Relaxed structures from a DFT study of interstitial Mn in InN (P63mc)

They can include metastable forms and reference structures, such as a clean host or a free molecule. Learned potentials proposed many of the starting structures, and made any amorphous part.

A periodic cell (In70MnN70, charge +2, atomic moments summing to 4.6 μB), relaxed in r2SCAN:
141
Lattice="10.6423 6.1444 -5.7219 3.5474 12.2887 5.7219 12.4161 -3.0722 5.7219" pbc="T T T"
Mn 10.635 6.146 -4.29
N 8.954 5.169 -3.605
N 12.328 5.174 -3.603
N 10.645 8.092 -3.602
In 7.114 4.108 -2.902
In 10.641 3.916 -2.743
In 8.709 7.259 -2.741
In 12.576 7.26 -2.74
N 1.767 1.019 -0.704
N 7.114 4.106 -0.738
N 14.174 4.113 -0.734
N 17.732 4.099 -0.708
N 15.966 7.175 -0.707
N 10.65 10.217 -0.734
N 14.197 10.238 -0.707
N 12.416 13.305 -0.709
N 10.645 4.083 -0.636
N 8.859 7.176 -0.636
N 12.437 7.18 -0.632
In 10.632 2.014 0.023
In 3.559 2.054 -0.027
In 7.1 2.059 -0.027
In 14.183 2.063 -0.032
In 5.333 5.119 -0.027
In 8.86 5.115 0.021
In 12.426 5.119 0.026
In 15.954 5.129 -0.024
In 19.501 5.121 -0.019
In 7.06 8.201 0.024
In 10.647 8.202 0.026
In 14.228 8.214 0.04
In 17.738 8.194 -0.004
In 8.877 11.252 -0.031
In 12.419 11.253 -0.023
In 15.966 11.264 -0.004
In 14.186 14.326 -0.02
N 3.605 2.081 2.141
N 7.114 2.058 2.142
N 14.211 2.066 2.137
N 17.758 2.056 2.143
N 5.339 5.131 2.142
N 15.944 5.133 2.145
N 19.452 5.149 2.149
N 12.417 11.243 2.145
N 8.895 11.276 2.138
N 14.185 14.272 2.148
N 10.659 14.352 2.143
N 5.301 -1.012 2.152
N 10.636 2.05 2.175
N 1.774 5.096 2.152
N 8.865 5.119 2.172
N 12.409 5.122 2.179
N 7.093 8.187 2.175
N 10.64 8.187 2.179
N 14.192 8.194 2.193
N 17.724 8.198 2.163
N 21.287 8.164 2.154
N 15.961 11.251 2.163
N 19.504 11.262 2.163
N 17.713 14.354 2.154
In 5.363 1.033 2.85
In 15.975 1.028 2.833
In 12.433 1.06 2.807
In 3.576 4.128 2.85
In 17.69 4.099 2.846
In 23.061 7.145 2.825
In 7.134 10.238 2.808
In 21.278 10.227 2.839
In 8.878 13.322 2.833
In 12.395 13.273 2.846
In 19.495 13.315 2.839
In 17.717 16.4 2.824
In 8.868 1.023 2.856
In 7.095 4.096 2.86
In 10.635 4.098 2.859
In 14.187 4.104 2.854
In 5.32 7.168 2.856
In 8.867 7.162 2.859
In 12.417 7.17 2.869
In 15.964 7.169 2.87
In 19.488 7.196 2.858
In 10.647 10.236 2.854
In 14.19 10.241 2.87
In 17.733 10.239 2.859
In 15.976 13.28 2.857
N 10.657 -2.057 5.029
N 8.869 1.019 5.024
N 15.972 1.023 5.005
N 12.426 1.115 4.984
N 7.092 4.093 5.024
N 10.635 4.103 5.022
N 14.198 4.109 5.018
N 17.733 4.094 5.012
N 5.318 7.169 5.023
N 8.872 7.157 5.022
N 12.418 7.168 5.036
N 15.968 7.17 5.04
N 19.509 7.161 5.026
N 7.178 10.203 4.984
N 10.658 10.24 5.019
N 14.194 10.243 5.04
N 17.735 10.239 5.031
N 21.274 10.222 5.007
N 3.549 10.253 5.026
N 8.873 13.319 5.005
N 12.413 13.309 5.013
N 15.957 13.314 5.026
N 19.491 13.312 5.007
N 22.977 13.264 4.973
In 12.422 -0.894 5.547
In 5.433 11.204 5.548
In 24.717 14.268 5.541
In 10.622 2.071 5.708
In 14.224 2.076 5.706
In 8.863 5.117 5.716
In 12.414 5.116 5.7
In 15.964 5.123 5.717
In 7.104 8.164 5.707
In 10.637 8.193 5.7
In 14.189 8.192 5.718
In 17.74 8.196 5.718
In 23.044 11.226 5.696
In 8.909 11.28 5.706
In 12.419 11.264 5.718
In 15.967 11.265 5.718
In 19.512 11.265 5.696
In 21.244 14.343 5.696
N 12.409 5.097 7.868
N 15.957 5.109 7.888
N 10.618 8.199 7.868
N 14.177 8.185 7.903
N 17.747 8.187 7.901
N 12.404 11.265 7.889
N 15.963 11.277 7.901
N 19.519 11.27 7.87
In 12.377 7.146 8.515
In 15.962 7.158 8.547
In 14.18 10.244 8.549
In 17.748 10.247 8.54
In 14.179 4.083 8.565
In 10.626 10.238 8.565

A periodic cell (In36MnN36, charge +4, net moment 3 μB), relaxed in HSE06 with forces of up to 0.24 eV/Å left:
73
Lattice="10.6423 0 0 5.3212 9.2165 0 0 0 11.4437" pbc="T T T"
Mn 5.315 9.199 1.609
N 10.643 1.752 2.065
N 3.578 2.061 2.128
N 7.067 2.066 2.129
N 5.327 5.077 2.128
N 8.861 5.112 2.136
N 12.436 5.11 2.133
N 10.647 8.206 2.133
N 6.848 8.33 2.073
N 14.427 8.324 2.076
In 10.646 4.163 2.849
In 8.932 7.133 2.848
In 12.367 7.136 2.848
In 5.322 1.037 2.858
In 3.563 4.084 2.859
In 7.09 4.088 2.861
In 1.973 1.139 3.057
In 8.666 1.143 3.061
In 5.325 6.922 3.065
N 5.327 1.036 5.007
N 3.562 4.096 5.008
N 7.094 4.097 5.012
N 10.648 4.082 4.97
N 8.856 7.183 4.969
N 12.438 7.181 4.97
N 1.793 1.037 5.123
N 8.858 1.038 5.125
N 5.326 7.151 5.127
In 8.863 5.119 5.689
In 12.436 5.117 5.688
In 10.649 8.212 5.687
In 3.596 2.077 5.776
In 7.057 2.078 5.779
In 10.648 2.074 5.765
In 5.328 5.072 5.784
In 7.117 8.187 5.763
In 14.179 8.188 5.763
N 8.864 5.115 7.843
N 12.423 5.113 7.841
N 10.642 8.198 7.84
N 3.563 2.055 7.911
N 7.08 2.056 7.915
N 10.643 2.059 7.913
N 5.323 5.1 7.919
N 7.107 8.183 7.912
N 14.179 8.183 7.913
In 1.791 1.031 8.518
In 8.854 1.031 8.52
In 10.643 4.13 8.521
In 5.322 7.15 8.521
In 8.901 7.148 8.519
In 12.384 7.147 8.516
In 5.321 1.014 8.581
In 3.54 4.098 8.581
In 7.106 4.099 8.583
N 1.782 1.024 10.717
N 5.331 1.025 10.746
N 8.88 1.024 10.722
N 3.557 4.099 10.747
N 7.106 4.099 10.748
N 10.651 4.149 10.712
N 8.924 7.141 10.71
N 12.375 7.141 10.706
N 5.33 7.176 10.726
In 10.653 2.121 11.176
In 7.171 8.159 11.173
In 14.127 8.155 11.167
In 3.56 2.053 11.395
In 7.099 2.054 11.397
In 5.331 5.117 11.397
In 8.865 5.114 11.402
In 12.438 5.112 11.398
In 10.65 8.212 11.397

A periodic cell (In36MnN36, charge +3, net moment 4 μB), relaxed in HSE06 with forces of up to 0.16 eV/Å left:
73
Lattice="10.6423 0 0 5.3212 9.2165 0 0 0 11.4437" pbc="T T T"
Mn 0.04 0.029 1.563
N 10.633 1.898 2.093
N 3.578 2.061 2.138
N 7.061 2.064 2.136
N 5.322 5.074 2.134
N 8.862 5.113 2.138
N 12.426 5.113 2.14
N 10.643 8.199 2.14
N 6.947 8.261 2.094
N 14.407 8.31 2.098
In 10.633 4.099 2.824
In 12.385 7.145 2.837
In 8.872 7.151 2.825
In 5.32 1.03 2.859
In 3.554 4.088 2.858
In 7.091 4.09 2.857
In 1.952 1.122 3.036
In 8.688 1.121 3.028
In 5.321 6.957 3.026
N 5.326 1.035 5.013
N 3.561 4.092 5.013
N 7.096 4.095 5.012
N 10.651 4.086 4.971
N 8.863 7.181 4.969
N 12.443 7.183 4.969
N 1.792 1.034 5.115
N 8.859 1.038 5.111
N 5.33 7.148 5.11
In 8.871 5.122 5.675
In 12.43 5.121 5.678
In 10.65 8.204 5.678
In 3.588 2.071 5.773
In 7.064 2.074 5.77
In 10.647 2.075 5.753
In 5.329 5.078 5.769
In 7.118 8.183 5.753
In 14.188 8.189 5.751
N 8.862 5.114 7.835
N 12.426 5.118 7.838
N 10.647 8.196 7.839
N 3.553 2.047 7.917
N 7.08 2.051 7.912
N 10.642 2.058 7.91
N 5.32 5.097 7.911
N 7.105 8.182 7.909
N 14.185 8.185 7.905
In 1.778 1.023 8.542
In 8.856 1.028 8.533
In 10.643 4.132 8.512
In 5.322 7.147 8.53
In 8.901 7.148 8.514
In 12.394 7.152 8.521
In 5.319 1.011 8.58
In 3.537 4.096 8.579
In 7.105 4.098 8.577
N 5.322 1.024 10.747
N 8.881 1.025 10.73
N 3.55 4.091 10.746
N 7.104 4.096 10.743
N 10.651 4.169 10.694
N 8.934 7.138 10.697
N 12.386 7.149 10.707
N 5.331 7.166 10.724
N 1.756 1.011 10.75
In 10.638 2.156 11.215
In 7.181 8.13 11.217
In 14.136 8.154 11.227
In 3.548 2.045 11.409
In 7.095 2.051 11.407
In 5.326 5.11 11.406
In 8.863 5.115 11.412
In 12.437 5.12 11.41
In 10.653 8.208 11.409

A periodic cell (In36MnN36, charge +2, net moment 5 μB), relaxed in HSE06 with forces of up to 0.18 eV/Å left:
73
Lattice="10.6423 0 0 5.3212 9.2165 0 0 0 11.4437" pbc="T T T"
Mn 15.955 9.213 1.438
N 10.646 1.951 2.12
N 3.58 2.063 2.144
N 7.066 2.065 2.146
N 5.324 5.081 2.145
N 8.866 5.116 2.148
N 12.419 5.115 2.147
N 7.014 8.239 2.119
N 10.643 8.192 2.147
N 14.268 8.233 2.121
In 10.642 4.084 2.825
In 8.861 7.17 2.824
In 12.422 7.168 2.826
In 5.321 1.023 2.855
In 3.55 4.093 2.855
In 7.095 4.093 2.858
In 1.914 1.101 2.986
In 8.727 1.102 2.992
In 5.322 7.003 2.99
N 5.329 1.034 5.014
N 3.562 4.096 5.014
N 7.096 4.095 5.018
N 10.65 4.086 4.983
N 8.864 7.178 4.982
N 12.435 7.178 4.983
N 1.794 1.034 5.093
N 8.862 1.034 5.096
N 5.328 7.154 5.095
In 10.65 2.067 5.74
In 8.874 5.123 5.674
In 12.426 5.122 5.674
In 7.115 8.188 5.74
In 10.649 8.199 5.674
In 14.184 8.187 5.741
In 3.583 2.067 5.755
In 7.074 2.067 5.759
In 5.328 5.091 5.759
N 8.862 5.113 7.839
N 12.426 5.112 7.838
N 10.643 8.199 7.838
N 7.09 2.049 7.911
N 3.558 2.05 7.906
N 10.644 2.053 7.903
N 5.324 5.108 7.91
N 7.103 8.186 7.902
N 14.185 8.185 7.904
In 1.783 1.026 8.546
In 10.643 4.124 8.513
In 12.389 7.15 8.51
In 5.323 7.159 8.55
In 8.896 7.151 8.514
In 5.323 1.013 8.578
In 8.865 1.025 8.552
In 3.541 4.098 8.577
In 7.105 4.098 8.579
N 1.773 1.021 10.739
N 5.332 1.025 10.746
N 8.894 1.016 10.749
N 3.555 4.1 10.745
N 7.104 4.098 10.747
N 10.649 4.168 10.69
N 8.935 7.135 10.691
N 12.361 7.134 10.687
N 5.33 7.188 10.746
In 10.656 2.168 11.266
In 7.206 8.141 11.267
In 14.091 8.131 11.261
In 3.558 2.052 11.419
In 7.105 2.05 11.421
In 5.33 5.123 11.42
In 8.867 5.117 11.425
In 12.433 5.116 11.424
In 10.649 8.206 11.424

A periodic cell (In36MnN36, charge +1, net moment 4 μB), relaxed in HSE06 with forces of up to 0.17 eV/Å left:
73
Lattice="10.6423 0 0 5.3212 9.2165 0 0 0 11.4437" pbc="T T T"
Mn 10.636 0.002 1.477
N 10.649 1.954 2.124
N 3.585 2.066 2.142
N 7.063 2.067 2.143
N 5.325 5.079 2.143
N 8.869 5.116 2.146
N 12.421 5.116 2.145
N 7.021 8.239 2.124
N 10.644 8.192 2.145
N 14.267 8.233 2.127
In 10.644 4.085 2.825
In 8.864 7.168 2.825
In 12.422 7.167 2.826
In 5.323 1.02 2.853
In 3.55 4.094 2.854
In 7.097 4.094 2.855
In 1.926 1.106 2.992
In 8.719 1.108 2.996
In 5.324 6.994 2.993
N 5.328 1.032 5.013
N 3.56 4.095 5.013
N 7.095 4.094 5.016
N 10.648 4.085 4.982
N 8.865 7.175 4.982
N 12.431 7.175 4.983
N 1.795 1.033 5.095
N 8.859 1.034 5.098
N 5.327 7.151 5.096
In 10.65 2.067 5.737
In 8.873 5.121 5.676
In 12.425 5.12 5.676
In 7.116 8.185 5.737
In 10.649 8.197 5.676
In 14.182 8.185 5.738
In 3.584 2.067 5.756
In 7.071 2.067 5.76
In 5.328 5.088 5.759
N 8.864 5.114 7.84
N 12.426 5.113 7.84
N 10.644 8.2 7.84
N 3.561 2.052 7.904
N 7.089 2.051 7.908
N 10.645 2.053 7.898
N 5.324 5.108 7.907
N 7.104 8.187 7.897
N 14.186 8.186 7.9
In 1.785 1.026 8.545
In 8.864 1.025 8.548
In 10.644 4.123 8.514
In 5.324 7.158 8.548
In 8.896 7.151 8.515
In 12.391 7.151 8.514
In 5.323 1.013 8.578
In 3.542 4.098 8.578
In 7.104 4.098 8.579
N 1.774 1.023 10.734
N 5.328 1.024 10.745
N 8.887 1.019 10.74
N 3.552 4.101 10.744
N 7.103 4.099 10.745
N 10.647 4.163 10.69
N 8.928 7.138 10.691
N 12.365 7.138 10.689
N 5.328 7.184 10.739
In 10.653 2.16 11.267
In 7.197 8.145 11.272
In 14.099 8.138 11.266
In 3.557 2.053 11.416
In 7.102 2.051 11.417
In 5.329 5.123 11.417
In 8.866 5.118 11.423
In 12.431 5.118 11.422
In 10.648 8.204 11.422

A periodic cell (In36MnN36, charge +1, net moment 4 μB), relaxed in HSE06:
73
Lattice="10.6423 0 0 5.3212 9.2165 0 0 0 11.4437" pbc="T T T"
Mn 5.319 9.213 1.425
N 10.647 1.952 2.117
N 3.583 2.065 2.146
N 7.067 2.066 2.145
N 5.325 5.082 2.145
N 8.87 5.117 2.146
N 12.42 5.117 2.147
N 7.018 8.238 2.119
N 10.645 8.192 2.147
N 14.27 8.235 2.122
In 10.644 4.082 2.824
In 8.862 7.17 2.824
In 12.424 7.169 2.827
In 5.324 1.022 2.854
In 3.551 4.095 2.854
In 7.096 4.094 2.856
In 1.917 1.101 2.988
In 8.732 1.1 2.989
In 5.324 7.006 2.989
N 5.328 1.033 5.013
N 3.561 4.094 5.014
N 7.095 4.094 5.016
N 10.649 4.081 4.983
N 8.862 7.176 4.983
N 12.435 7.176 4.984
N 1.793 1.032 5.094
N 8.862 1.032 5.096
N 5.328 7.154 5.096
In 10.649 2.063 5.743
In 8.873 5.12 5.672
In 12.426 5.119 5.672
In 7.114 8.186 5.743
In 10.649 8.199 5.672
In 14.185 8.187 5.743
In 3.583 2.066 5.754
In 7.074 2.066 5.755
In 5.328 5.09 5.756
N 8.864 5.114 7.836
N 12.426 5.113 7.836
N 10.644 8.2 7.835
N 3.558 2.051 7.905
N 7.09 2.051 7.908
N 10.645 2.053 7.906
N 5.324 5.111 7.909
N 7.103 8.187 7.906
N 14.186 8.187 7.907
In 10.644 4.125 8.511
In 8.898 7.15 8.511
In 12.39 7.15 8.511
In 1.784 1.027 8.553
In 5.323 1.014 8.578
In 8.864 1.026 8.556
In 3.542 4.098 8.578
In 7.104 4.098 8.578
In 5.323 7.159 8.557
N 1.768 1.02 10.746
N 5.327 1.024 10.745
N 3.552 4.1 10.745
N 7.102 4.1 10.745
N 10.647 4.169 10.685
N 8.935 7.133 10.685
N 12.358 7.134 10.685
N 8.889 1.017 10.751
N 5.326 7.19 10.753
In 10.651 2.171 11.269
In 7.209 8.138 11.269
In 14.086 8.133 11.268
In 3.556 2.052 11.422
In 7.1 2.052 11.422
In 5.328 5.123 11.423
In 8.866 5.118 11.424
In 12.431 5.117 11.424
In 10.647 8.205 11.424

A periodic cell (In36MnN36, charge +5, net moment 2 μB), relaxed in HSE06 with forces of up to 0.18 eV/Å left:
73
Lattice="10.6423 0 0 5.3212 9.2165 0 0 0 11.4437" pbc="T T T"
Mn 5.308 9.181 1.606
N 10.639 1.73 2.055
N 3.576 2.059 2.127
N 7.064 2.066 2.13
N 5.326 5.072 2.127
N 8.861 5.115 2.136
N 12.436 5.114 2.133
N 10.649 8.206 2.133
N 6.833 8.327 2.067
N 14.438 8.325 2.082
In 12.373 7.14 2.848
In 5.321 1.038 2.855
In 3.563 4.081 2.855
In 7.089 4.087 2.857
In 10.648 4.191 2.861
In 8.946 7.128 2.859
In 1.96 1.133 3.038
In 8.678 1.148 3.051
In 5.332 6.92 3.063
N 5.332 1.037 5.008
N 3.564 4.099 5.008
N 7.098 4.099 5.012
N 10.652 4.086 4.98
N 8.861 7.184 4.979
N 12.442 7.183 4.972
N 1.796 1.039 5.114
N 8.862 1.042 5.124
N 5.33 7.152 5.13
In 8.863 5.119 5.685
In 12.442 5.122 5.682
In 10.655 8.214 5.681
In 3.595 2.076 5.756
In 7.061 2.078 5.764
In 10.652 2.07 5.754
In 5.329 5.074 5.77
In 7.116 8.193 5.752
In 14.183 8.191 5.751
N 8.87 5.119 7.843
N 12.423 5.116 7.841
N 10.644 8.198 7.839
N 3.568 2.059 7.9
N 7.085 2.06 7.907
N 10.647 2.062 7.907
N 5.327 5.105 7.912
N 7.11 8.187 7.906
N 14.18 8.185 7.905
In 1.787 1.029 8.531
In 8.851 1.025 8.531
In 10.641 4.118 8.535
In 12.383 7.148 8.524
In 5.316 7.153 8.532
In 8.891 7.151 8.531
In 5.315 1.01 8.587
In 3.535 4.092 8.588
In 7.096 4.093 8.596
N 1.784 1.026 10.71
N 5.329 1.024 10.741
N 8.872 1.022 10.713
N 3.554 4.099 10.74
N 7.102 4.099 10.746
N 10.648 4.14 10.712
N 8.917 7.143 10.709
N 12.372 7.14 10.702
N 5.324 7.176 10.72
In 10.65 2.113 11.201
In 7.166 8.161 11.193
In 14.121 8.154 11.188
In 3.562 2.055 11.401
In 7.1 2.053 11.406
In 5.328 5.123 11.405
In 8.867 5.115 11.406
In 12.436 5.114 11.402
In 10.65 8.21 11.401

A periodic cell (In36MnN36, charge +5, net moment 4 μB), relaxed in HSE06 with forces of up to 0.14 eV/Å left:
73
Lattice="10.6423 0 0 5.3212 9.2165 0 0 0 11.4437" pbc="T T T"
Mn 5.315 9.2 1.633
N 10.643 1.75 2.068
N 3.582 2.064 2.128
N 7.064 2.068 2.128
N 5.327 5.075 2.127
N 8.863 5.112 2.136
N 12.433 5.111 2.134
N 10.647 8.206 2.134
N 6.844 8.332 2.074
N 14.431 8.326 2.08
In 5.323 1.037 2.855
In 3.562 4.085 2.855
In 7.09 4.089 2.857
In 10.647 4.165 2.85
In 8.936 7.131 2.85
In 12.363 7.134 2.85
In 1.977 1.142 3.053
In 8.663 1.148 3.059
In 5.326 6.917 3.063
N 5.33 1.036 5.008
N 3.564 4.097 5.009
N 7.096 4.097 5.012
N 10.65 4.085 4.974
N 8.86 7.182 4.973
N 12.437 7.18 4.973
N 1.797 1.039 5.121
N 8.859 1.039 5.125
N 5.328 7.151 5.127
In 8.864 5.118 5.681
In 12.438 5.118 5.681
In 10.65 8.213 5.682
In 3.598 2.077 5.766
In 7.058 2.078 5.769
In 10.649 2.072 5.752
In 5.329 5.072 5.771
In 7.118 8.188 5.75
In 14.18 8.188 5.751
N 8.868 5.117 7.841
N 12.424 5.114 7.841
N 10.643 8.197 7.84
N 3.569 2.058 7.906
N 7.083 2.058 7.909
N 10.646 2.061 7.906
N 5.326 5.102 7.912
N 7.109 8.184 7.905
N 14.179 8.183 7.907
In 1.788 1.028 8.524
In 8.852 1.026 8.526
In 10.641 4.122 8.531
In 5.318 7.15 8.526
In 8.894 7.149 8.528
In 12.382 7.146 8.524
In 5.317 1.009 8.589
In 3.535 4.093 8.59
In 7.098 4.093 8.593
N 1.783 1.025 10.709
N 5.329 1.024 10.743
N 8.877 1.024 10.714
N 3.554 4.099 10.743
N 7.103 4.098 10.745
N 10.648 4.143 10.71
N 8.916 7.144 10.708
N 12.378 7.143 10.705
N 5.327 7.174 10.716
In 10.653 2.115 11.187
In 7.164 8.163 11.183
In 14.133 8.159 11.177
In 3.561 2.054 11.401
In 7.101 2.053 11.403
In 5.33 5.122 11.402
In 8.866 5.116 11.408
In 12.437 5.116 11.403
In 10.651 8.21 11.402

A periodic cell (In36MnN36, charge +4, net moment 3 μB), relaxed in DD-RSH-CAM with forces of up to 0.11 eV/Å left:
73
Lattice="10.6423 0 0 5.3212 9.2165 0 0 0 11.4437" pbc="T T T"
Mn 5.312 9.191 1.417
N 10.644 1.781 2.059
N 3.574 2.059 2.143
N 7.069 2.065 2.144
N 5.327 5.082 2.146
N 8.866 5.114 2.141
N 12.431 5.111 2.138
N 10.648 8.203 2.139
N 6.88 8.315 2.072
N 14.391 8.304 2.071
In 5.322 1.042 2.862
In 3.565 4.082 2.863
In 7.088 4.087 2.865
In 10.646 4.172 2.869
In 8.943 7.125 2.869
In 12.364 7.132 2.865
In 1.938 1.117 3.029
In 8.701 1.123 3.035
In 5.328 6.963 3.042
N 5.327 1.037 5.011
N 3.563 4.096 5.014
N 7.093 4.096 5.016
N 10.648 4.083 4.985
N 8.856 7.181 4.986
N 12.438 7.18 4.984
N 1.793 1.036 5.116
N 8.86 1.037 5.119
N 5.327 7.153 5.123
In 8.854 5.112 5.695
In 12.444 5.112 5.693
In 10.649 8.222 5.691
In 3.589 2.073 5.769
In 7.063 2.074 5.773
In 10.648 2.062 5.762
In 5.328 5.079 5.777
In 7.107 8.194 5.764
In 14.187 8.192 5.764
N 8.86 5.111 7.845
N 12.427 5.108 7.843
N 10.641 8.203 7.84
N 3.562 2.054 7.913
N 7.081 2.055 7.915
N 10.643 2.057 7.919
N 5.323 5.104 7.921
N 7.106 8.184 7.922
N 14.179 8.183 7.924
In 1.791 1.032 8.531
In 8.853 1.033 8.532
In 10.643 4.131 8.503
In 8.904 7.146 8.502
In 12.38 7.144 8.497
In 5.323 7.151 8.537
In 5.322 1.018 8.585
In 3.546 4.096 8.587
In 7.1 4.097 8.589
N 1.77 1.018 10.738
N 8.892 1.018 10.741
N 10.651 4.174 10.691
N 8.949 7.127 10.688
N 12.35 7.127 10.683
N 5.331 1.028 10.755
N 3.56 4.101 10.755
N 7.104 4.101 10.757
N 5.33 7.2 10.753
In 10.652 2.163 11.17
In 7.214 8.14 11.165
In 14.084 8.136 11.152
In 3.558 2.054 11.414
In 7.102 2.054 11.416
In 5.331 5.126 11.419
In 8.866 5.114 11.406
In 12.438 5.112 11.4
In 10.65 8.212 11.4

A periodic cell (In36MnN36, charge +2, net moment 5 μB), relaxed in DD-RSH-CAM:
73
Lattice="10.6423 0 0 5.3212 9.2165 0 0 0 11.4437" pbc="T T T"
Mn 15.958 9.211 1.348
N 10.645 1.961 2.117
N 8.867 5.116 2.148
N 12.418 5.116 2.149
N 7.024 8.233 2.117
N 10.643 8.19 2.149
N 14.261 8.229 2.118
N 3.579 2.063 2.151
N 7.066 2.063 2.151
N 5.323 5.081 2.15
In 10.643 4.08 2.827
In 8.858 7.171 2.827
In 12.427 7.171 2.829
In 5.322 1.022 2.856
In 3.549 4.093 2.856
In 7.094 4.093 2.857
In 1.908 1.098 2.984
In 8.734 1.098 2.988
In 5.321 7.01 2.987
N 5.33 1.036 5.017
N 3.563 4.095 5.018
N 7.095 4.095 5.019
N 10.65 4.085 4.988
N 8.863 7.179 4.987
N 12.437 7.179 4.989
N 1.792 1.034 5.096
N 8.864 1.034 5.097
N 5.329 7.156 5.097
In 10.65 2.066 5.743
In 8.871 5.122 5.671
In 12.428 5.121 5.67
In 7.114 8.189 5.743
In 10.649 8.202 5.671
In 14.186 8.189 5.745
In 3.581 2.066 5.755
In 7.076 2.067 5.757
In 5.329 5.093 5.758
N 8.859 5.111 7.836
N 12.428 5.11 7.835
N 10.643 8.201 7.835
N 3.555 2.048 7.91
N 7.091 2.048 7.912
N 10.644 2.053 7.91
N 5.323 5.111 7.913
N 7.103 8.186 7.91
N 14.184 8.185 7.913
In 10.643 4.128 8.502
In 8.9 7.148 8.502
In 12.386 7.147 8.501
In 1.782 1.025 8.557
In 5.323 1.014 8.578
In 8.865 1.025 8.56
In 3.543 4.097 8.578
In 7.102 4.096 8.579
In 5.324 7.16 8.56
N 5.331 1.024 10.748
N 3.555 4.101 10.748
N 7.105 4.099 10.748
N 10.649 4.184 10.678
N 8.95 7.126 10.678
N 12.349 7.126 10.677
N 1.762 1.014 10.758
N 8.903 1.012 10.764
N 5.33 7.2 10.764
In 10.654 2.197 11.26
In 7.231 8.124 11.261
In 14.067 8.119 11.254
In 3.557 2.052 11.427
In 7.104 2.05 11.427
In 5.33 5.124 11.427
In 8.866 5.117 11.426
In 12.432 5.117 11.426
In 10.649 8.206 11.426

A periodic cell (In36MnN36, charge +1, net moment 4 μB), relaxed in DD-RSH-CAM with forces of up to 0.13 eV/Å left:
73
Lattice="10.6423 0 0 5.3212 9.2165 0 0 0 11.4437" pbc="T T T"
Mn -0.001 -0.001 1.327
N 10.646 1.963 2.108
N 7.028 8.233 2.109
N 14.261 8.232 2.111
N 3.578 2.063 2.151
N 7.071 2.063 2.152
N 5.325 5.087 2.151
N 8.869 5.116 2.152
N 12.421 5.116 2.152
N 10.646 8.193 2.152
In 10.644 4.079 2.829
In 8.86 7.172 2.828
In 12.428 7.171 2.829
In 5.324 1.024 2.856
In 3.552 4.093 2.857
In 7.095 4.092 2.858
In 1.903 1.092 2.981
In 8.746 1.092 2.982
In 5.323 7.022 2.981
N 5.328 1.035 5.017
N 3.563 4.093 5.018
N 7.093 4.093 5.02
N 10.649 4.082 4.99
N 8.862 7.177 4.989
N 12.435 7.177 4.99
N 1.791 1.031 5.093
N 8.863 1.031 5.095
N 5.328 7.156 5.093
In 10.649 2.062 5.744
In 8.871 5.12 5.669
In 12.428 5.119 5.67
In 7.112 8.187 5.744
In 10.649 8.2 5.67
In 14.187 8.188 5.745
In 3.579 2.064 5.756
In 7.077 2.065 5.757
In 5.328 5.094 5.759
N 8.86 5.112 7.834
N 12.429 5.111 7.834
N 10.644 8.203 7.834
N 3.556 2.05 7.911
N 7.092 2.049 7.913
N 10.644 2.053 7.911
N 5.324 5.113 7.915
N 7.103 8.187 7.911
N 14.186 8.187 7.913
In 10.644 4.129 8.502
In 8.9 7.148 8.502
In 12.386 7.148 8.502
In 1.782 1.025 8.561
In 5.323 1.014 8.58
In 8.865 1.024 8.563
In 3.543 4.098 8.58
In 7.103 4.098 8.58
In 5.324 7.161 8.565
N 5.328 1.024 10.748
N 3.553 4.099 10.748
N 7.102 4.099 10.749
N 10.647 4.189 10.675
N 8.952 7.124 10.675
N 12.342 7.124 10.675
N 1.756 1.012 10.762
N 8.901 1.01 10.767
N 5.327 7.204 10.769
In 10.651 2.202 11.256
In 7.236 8.121 11.262
In 14.061 8.117 11.256
In 7.104 2.05 11.429
In 3.553 2.05 11.428
In 5.328 5.126 11.429
In 8.865 5.117 11.432
In 12.433 5.116 11.431
In 10.648 8.206 11.43

A periodic cell (In36MnN36, charge +5, net moment 4 μB), relaxed in DD-RSH-CAM:
73
Lattice="10.6423 0 0 5.3212 9.2165 0 0 0 11.4437" pbc="T T T"
Mn 5.31 9.19 1.423
N 10.644 1.776 2.057
N 3.575 2.059 2.142
N 7.07 2.064 2.144
N 5.327 5.082 2.144
N 8.866 5.113 2.142
N 12.432 5.11 2.137
N 10.648 8.204 2.138
N 6.875 8.316 2.069
N 14.392 8.306 2.071
In 5.323 1.041 2.86
In 3.565 4.083 2.86
In 7.087 4.087 2.862
In 10.646 4.166 2.861
In 8.939 7.128 2.862
In 12.368 7.135 2.858
In 1.938 1.115 3.027
In 8.701 1.122 3.035
In 5.327 6.963 3.041
N 5.33 1.039 5.013
N 3.566 4.097 5.015
N 7.095 4.097 5.018
N 10.65 4.085 4.984
N 8.858 7.182 4.984
N 12.438 7.18 4.982
N 1.795 1.038 5.117
N 8.862 1.037 5.122
N 5.328 7.155 5.125
In 8.858 5.115 5.681
In 12.443 5.115 5.681
In 10.651 8.219 5.68
In 3.59 2.073 5.759
In 7.066 2.074 5.764
In 10.65 2.063 5.752
In 5.329 5.082 5.768
In 7.11 8.194 5.754
In 14.186 8.191 5.754
N 8.865 5.115 7.838
N 12.429 5.112 7.838
N 10.643 8.203 7.836
N 3.567 2.057 7.909
N 7.088 2.057 7.913
N 10.647 2.06 7.913
N 5.328 5.111 7.917
N 7.109 8.186 7.917
N 14.181 8.184 7.919
In 1.785 1.027 8.543
In 8.855 1.024 8.545
In 10.64 4.123 8.515
In 8.898 7.147 8.512
In 12.377 7.144 8.506
In 5.317 7.156 8.55
In 5.316 1.011 8.594
In 3.538 4.091 8.595
In 7.093 4.091 8.601
N 1.773 1.019 10.735
N 5.331 1.026 10.75
N 8.89 1.016 10.742
N 3.557 4.101 10.749
N 10.648 4.169 10.69
N 8.944 7.127 10.688
N 12.349 7.126 10.683
N 7.101 4.1 10.754
N 5.327 7.199 10.755
In 10.654 2.16 11.186
In 7.212 8.141 11.181
In 14.082 8.135 11.171
In 3.561 2.055 11.42
In 7.102 2.053 11.422
In 5.33 5.127 11.424
In 8.866 5.114 11.413
In 12.436 5.113 11.405
In 10.649 8.21 11.405
